Calculated properties

Formula  Space group  Method  Remark  Result  measured
Y4Mg5Zr  P4/mmm  r²SCAN  -  nearest neighbours (Mg–Zr) 3.12 Å; nearest neighbours (Y–Mg) 3.27 Å  -
Ba3Ni2Sb4  C2/m  r²SCAN+rVV10  -  shear modulus 20.9 GPa; Young's modulus 52.3 GPa; Poisson ratio 0.25; density 5.93 g/cm³; hydrostatic bulk modulus 32.4 GPa; universal anisotropy index 0.73  -
SrLu2O4  Pnma  r²SCAN  -  shear modulus 77.7 GPa; Young's modulus 196 GPa; Poisson ratio 0.26; density 8.56 g/cm³; hydrostatic bulk modulus 134 GPa; universal anisotropy index 0.13  -
Sr3P6O6N8  P-3  HSE06  -  calculated least direct gap 6.02 eV; calculated band gap with spin-orbit coupling 6.01 eV  -
C14H13N3O7Zn  P-1  r²SCAN+rVV10  -  electrons per atom (filled shells, C 2p) 2.7; band centre from the valence band top (filled shells, C 2p) -5.16 eV; electrons per atom (filled shells, O 2p) 4.7; band centre from the valence band top (filled shells, O 2p) -4.08 eV  -
Ga2SeS2  Cc  HSE06  -  calculated least direct gap 2.81 eV; calculated band gap with spin-orbit coupling 2.80 eV  -
Ni2ZnP2  C2/m  r²SCAN  metallic, and in good metals electrons carry most of the heat  bulk over shear modulus 2.41; longitudinal sound speed 6.10 km/s; transverse sound speed 3.15 km/s; mean sound speed 3.53 km/s; Debye temperature 447 K; minimum lattice thermal conductivity 1.3 W/(m K)  -
MgCrPuO6  P-31c  r²SCAN+U  -  calculated least direct gap 0.14 eV; calculated band gap with spin-orbit coupling 0.15 eV  -
SnMoO4  I41md  HSE06  -  hole mass in the heaviest direction 4.1 m_e; hole density of states mass 2.1 m_e; effective density of valence states at 300 K 7.7e+19 per cm³  -
Li7Nb8O24  P1  r²SCAN  -  gap slope with pressure -6.8 meV/GPa; calculated gap slope with log volume 0.74 eV; hydrostatic bulk modulus 109 GPa  -
BaYb2Si3O10  P21/m  r²SCAN  -  volume 13.3 Å³/atom  volume 13.26 Å³/atom (diffraction)
Y3Rh9Sn3Ge2  P-62m  r²SCAN  -  interband ε2 (0.5 eV) 54; interband ε2 (0.75 eV) 43; interband ε2 (1 eV) 43; interband ε2 (1.25 eV) 37; interband ε2 (1.5 eV) 27; interband ε2 (2 eV) 20  -
C10H17N3O5  P-1  HSE06  -  calculated band gap 4.64 eV  -
La2OSe2  Pnma  r²SCAN+rVV10  -  bulk modulus 61 GPa  -
Cs4AgAuO  P21/m  r²SCAN  -  energy of formation -0.52 eV/atom  -
Cu2MnCr3S8  Pmna  r²SCAN  -  magnetisation 0.54 T; spin polarisation at Fermi level 80 %  -